First-principles data

crystal, space group, system, method, remark, result, expt.
Ba2MnSe4, Fmmm, [100] axis strained uniaxially by -1%, DFT-r2SCAN, not the ground state, magnetic moment 0.0 Bohr magnetons per atom, -
dinickel phosphide, I4/mcm, -, DFT-PBEsol, -, V/N 11 Å³ per atom, Ni2P (P-62m): volume 11.17 Å³/atom (diffraction)
Ag2NiAl3, P3m1, -, EAM (force field), doubtful: it relaxed to a cell whose proportions differ from the given one's by over 8%; without LO-TO splitting, maximum zone-center phonon frequency (no LO-TO splitting) 278 cm⁻¹, -
Ag2CuIn2, I4mm, -, DFT-HSE06, -, density of electronic states g(E) within roughly 0.2 eV on either side of the Fermi level 0.253 states/eV per atom, -
PtGeTe, Pca2_1, -, MACE-MPA-0 (machine-learned potential), -, lowest zone-centre optic mode frequency (negative when imaginary) 74.41 cm⁻¹, -
MnIr2Sn, Fm-3m, -, DFT (LDA), -, magnetic moment 1.2 Bohr magnetons per atom, -
Bi3Sb2Se2, C2/m, -, DFT-r2SCAN, -, "theoretical density 7.527 g cm⁻³; average distance from each atom to its closest neighbor 2.896 angstrom; unit-cell edge length a 14.90 angstrom; unit cell dimension b 4.332 angstrom; cell length c 7.473 angstrom; ∠(a, c) of the conventional cell 109.8 deg", -
LiS8, Cm, under an applied pressure of 1.5 GPa, DFT-r2SCAN, -, density of electronic states g(E) within roughly 0.2 eV on either side of the Fermi level 0.195 states/eV per atom, -
Na2ZrTeO6, R-3, -, MACE-MPA-0 (machine-learned potential), -, V/N 13 Å³ per atom, -
BaZnCd6, P4/mmm, -, DFT-r2SCAN, -, V/N 26 Å³ per atom, -
A15 V3Ge, Pm-3n, "+3% uniaxial strain along [110], other dimensions held", DFT-r2SCAN, -, average distance from each atom to its closest neighbor 2.446 angstrom; minimum first-shell distance around Ge 2.662 angstrom; maximum first-shell bond length around germanium 2.685 angstrom, -
Mg3VCo4, R-3m, -, DFT-r2SCAN, -, theoretical density 5.933 g cm⁻³; average distance from each atom to its closest neighbor 2.450 angstrom; unit-cell edge length a 4.158 angstrom; cell length c 20.17 angstrom; mean Co-site bond distance (CN = 14) 2.709 angstrom, -
NaBaP, F-43m, -, DFT-HSE06, -, heat of formation -0.9 eV/atom, -
Ba2SrIn2As4, C2/m, +0.8% biaxial strain in the (001) plane, DFT-r2SCAN, -, V/N 31 Å³ per atom, -
Mg4Co, Ibam, -, DFT-PBEsol, -, heat of formation 0.1 eV/atom, -
MgBePbGeAs4, C2, -, DFT-PBEsol, -, V/N 24 Å³ per atom, -